Crystal; Symmetry; Case; Theory; Computed VBM–CBM gap [eV]; observed
WMoS3Se; Cm, No. 8; -; DFT (LDA); 0.89; -
Na3Ca3P2Sb; P-62m, No. 189; -; DFT-HSE06; 1.35; -
C15 TiCo2; Fd-3m, No. 227; ε_biax = +1% in the (110) plane; DFT-PBEsol; 0.00; -
ordered Mg3In0.5Al0.5; P4/mmm, No. 123; -; DFT-r2SCAN; 0.00; -
SrSe2; C2/c, No. 15; -; DFT-HSE06; 1.49; -
K2NaOBr; P4/mmm, No. 123; -; DD-RSH-CAM; 4.26; -
NbCo3Si4; R3, No. 146; -; DFT-r2SCAN; 0.00; -
L12 HfIr3; -; -; rMS-RPBEl; 0.00; -
YK2BiSeS3; Pm, No. 6; -; M11; 7.10; -
RhCu; R-3m, No. 166; -; DFT-HSE06; 0.00; -
elemental nitrogen (N); C2221, No. 20; -; rVV10; 7.08; N2 (Pa-3): optical gap 8.5 eV (film, 6 K, VUV absorption)
Ti3GeO8; P-4m2, No. 115; keeping the Sn3GeO8 lattice; DFT-HSE06; 3.49; -